Calculated properties

Within PBEsol, HfTiO4 in I-4m2 ((001)-plane biaxial strain: -1%) is found to have a lattice constant a of 3.839 Å, a lattice constant c of 10.17 Å, a density of 6.435 g/cm³, a mean distance to the nearest neighbour of 1.973 Å, a shortest distance from O to its first shell of neighbours of 1.960 Å and a longest distance from O to its first shell of neighbours of 2.145 Å. When unstrained HfTiO4 (Pbcn) is measured, the density is 7.21 g/cm³.

LiNbO3 in Pnma was studied in SevenNet-l3i5 (machine-learned potential), where its energy of formation equals -2.44 eV/atom. As measured, LiNbO3 (hexagonal, R3c) has a formation enthalpy of -1365.2 kJ/mol, or -2.8299 eV/atom (298 K).

AlB2N3 in P63mc was studied in HSE06@PBE, where its calculated smallest direct gap equals 6.535 eV.

Li2PtOsO6 in R-3 (-2% biaxial strain in the (0001) plane) was studied in PBE, where its calculated band gap equals 0.00 eV.

Within HSE06@PBE, CdLu2S4 in Fd-3m is found to have a calculated band gap of 2.13 eV. As measured, it has a band gap of 2.5 eV (powder, 300 K, optical).

Within PBE0, CsRbH2 in P4/mmm is found to have a calculated band gap of 3.78 eV.

Cr2CoGa in Fm-3m (at 1.5 GPa) was studied in SevenNet-l3i5 (machine-learned potential), where its volume equals 12.3 Å³/atom.

TiVMo2N4 in P-6m2 was studied in PBEsol, where its lattice constant a equals 2.818 Å, its lattice constant c equals 21.89 Å, its density equals 7.650 g/cm³, its mean distance to the nearest neighbour equals 2.112 Å, its shortest distance from Ti to its first shell of neighbours equals 2.152 Å and its longest distance from Ti to its first shell of neighbours equals 2.154 Å.

FeCoO2 in P2/m ((100)-plane biaxial strain: -2.25%) was studied in PBEsol (remark: doubtful), where its energy relative to the unstrained cell equals 8.466 meV/atom.

Within r2SCAN, Bi3InSeTe5 in Cm is found to have an energy of formation of -0.31 eV/atom.

Within PBE, Si5C3Ge2 in I-4m2 (under 6 GPa) is found to have a lattice constant a of 3.317 Å, a lattice constant c of 24.66 Å, a density of 3.938 g/cm³, a mean distance to the nearest neighbour of 2.034 Å, a shortest distance from C to its first shell of neighbours of 1.929 Å and a longest distance from C to its first shell of neighbours of 1.944 Å.

Within PBE, NaNCO in R3m (+0.8% uniaxial strain along [0001]) is found to have a lowest optical phonon at the zone centre (negative if imaginary) of 109.9 cm⁻¹, a mean electronic relative permittivity of 2.140, a long-wavelength refractive index (mean over directions) of 1.463 and a birefringence (extraordinary less ordinary index) of 0.256. In experiments on unstrained NaNCO (F5_1 type, R3m), the refractive index is 1.627 (at 589 nm, along c).

Within PBEsol, AlB2-type HfB2 in P6/mmm (under 16 GPa) is found to have a calculated band gap of 0.00 eV. In the lab, HfB2 (P6/mmm) at ambient pressure shows a band gap of 0 eV (a metal, no gap).

Within PBE+D3(BJ), GeSn2S3Se3 in P3m1 is found to have a volume of 22.9 Å³/atom.

Within PBE, SrPbZr2O6 in Pmm2 (-3.6% uniaxial strain along [010]) (remark: doubtful: the result may have an error that comes from the set-up or the analysis) is found to have a mean electron mass of 1.07 m_e.

Within PET-MAD-S 1.6 (machine-learned potential), K4AgAuP2 in Cm is found to have an energy of formation of -0.54 eV/atom.